First-principles data

Pb2SnO3 (P2_1/m, #11), -3.6% uniaxial strain along [100]
functional: rev-vdW-DF2
first-shell Pb bond distance (max.): 2.382 Å
strain averaged over the two transverse directions: 0.460 %

NaMgSb (P4/nmm, #129), -1.2% biaxial strain in the (001) plane
functional: SevenNet-l3i5 (machine-learned potential)
average volume per atom: 27.4 Å3/atom
experimental value: unstrained NaMgSb (P4/nmm): volume = 27.57 Å³/atom (diffraction)